Computed values

1. ordered Cs0.5Na0.5CdI3 (C2, monoclinic): hybrid DFT (HSE06) computed band gap 3.71 eV
2. ThNF (thorium nitride fluoride) (Pnma, orthorhombic): hybrid DFT (HSE06) computed band gap 4.49 eV [observed: ThNF (R-3m): band gap = 3.0 eV (approximate experimental value)]
3. Ba2CaBiO6 (Fm-3m, cubic): DFT (r2SCAN) computed band gap 0.00 eV
4. Pd3Se4Cl2 (C2/m, monoclinic): hybrid DFT (HSE06) computed band gap 1.00 eV
5. KZnAl2As3 (P4_2/mmc, tetragonal): hybrid DFT (HSE06) computed band gap 0.79 eV
6. Rb2Tl8S5 (I422): hybrid DFT (HSE06) computed band gap 0.73 eV
7. Cs2AcBr5 (Cmcm, orthorhombic): hybrid DFT (HSE06) computed band gap 5.25 eV
8. O3-NaVO2: DFT (r2SCAN) computed band gap 0.44 eV
9. SiPH6Br (Cm, monoclinic): r2SCAN+D4 computed band gap 5.17 eV
10. Li2BeB2O5 (C2221): hybrid DFT (HSE06) computed band gap 8.82 eV
11. Cs2ZnRu(CN)6 (Fm-3m, cubic): r2SCAN+rVV10 computed band gap 4.92 eV
12. SiClF3 (chlorotrifluorosilane) (R3m, rhombohedral): r2SCAN+rVV10 computed band gap 7.10 eV
13. Cd13Sb10 (P1, triclinic): hybrid DFT (HSE06) computed band gap 0.72 eV
14. NaGe2N3 (Cmc2_1, orthorhombic): hybrid DFT (HSE06) computed band gap 4.01 eV
15. Sc3SeI7 (P3m1, trigonal): hybrid DFT (HSE06) computed band gap 2.65 eV
16. Fe2O3·5H2O (C2, monoclinic): r2SCAN+rVV10 computed band gap 1.69 eV